DFT results

CuCrS₂ (P3̄m1)
functional: r²SCAN
net magnetic moment μ: 0.75 μB/atom

Sr₂HfRuO₆ (I4/m), ε = +2.4% along [100], all other strain components zero
functional: RPBE
net magnetic moment μ: 0.20 μB/atom

MoFeB (Fmmm), biaxial ε_∥ = +1%, (001) plane
functional: PBE
net magnetic moment μ: 0.00 μB/atom

V₂Se₅ (Cmmm)
functional: PBEsol
net magnetic moment μ: 0.13 μB/atom

LiEu4Sb2 (I-42d)
functional: PBE+U
net magnetic moment μ: 4.14 μB/atom

Ca2TiMnO6 (Fm-3m), on the lattice of Sr2TiMnO6
functional: PBE
net magnetic moment μ: 0.30 μB/atom

monoclinic Cr₃Se₄ (C2/m), uniaxial [010] strain of -2%
functional: MS2
net magnetic moment μ: 1.41 μB/atom

Li4Ti3V2O12 (P-3)
functional: PBE+U
net magnetic moment μ: 0.10 μB/atom

Au5CoSn2 (Pmm2), at 2.5 GPa
functional: BLYP
net magnetic moment μ: 0.19 μB/atom

Li4V3Co3O12 (F222)
functional: r²SCAN
net magnetic moment μ: 0.46 μB/atom

ScFe₅ (P6/mmm), under 6 GPa
functional: PBE
net magnetic moment μ: 1.44 μB/atom

FePd (R3̄m), -3% biaxial strain in (0001), no Poisson relaxation
functional: PBE
net magnetic moment μ: 1.55 μB/atom
experimental value: unstrained Fe0.5Pd0.5 (alloy, Fm-3m): saturation moment per atom = 1.586 μB

SmScIr4 (F-43m)
functional: PBEsol
net magnetic moment μ: 0.86 μB/atom

SrMnPb2 (P4/nmm)
functional: PBE
net magnetic moment μ: 0.00 μB/atom

CoZnO2 (P3m1), +1.5% biaxial strain in the (0001) plane, other dimensions held
functional: LDA+U
remark: not the ground state
net magnetic moment μ: 0.75 μB/atom

Fe₅W₃ (Im3̄m)
functional: PBE
net magnetic moment μ: 1.12 μB/atom

beta-BaV₂P₄O₁₄
functional: r²SCAN
net magnetic moment μ: 0.19 μB/atom

double perovskite LiLa₂RuO₆, uniaxial [010] strain of +0.75%
functional: PBE
remark: not the ground state
net magnetic moment μ: 0.30 μB/atom

LiNiO₂ (C2/m), biaxial ε_∥ = +4.5%, (100) plane
functional: WC
net magnetic moment μ: 0.25 μB/atom

V₂SSe₃ (P3m1), biaxial ε_∥ = +1%, (0001) plane
functional: LDA
net magnetic moment μ: 0.19 μB/atom

AlB2-type CrB₂ (P6/mmm), under 4 GPa
functional: PBE
net magnetic moment μ: 0.36 μB/atom

MnPdOSe (Cm)
functional: PBEsol
net magnetic moment μ: 0.00 μB/atom

RuCoPtNi (Pmmm)
functional: rev-vdW-DF2
net magnetic moment μ: 0.57 μB/atom

KLaHfRuO₆ (F4̄3m)
functional: PBEsol
net magnetic moment μ: 0.20 μB/atom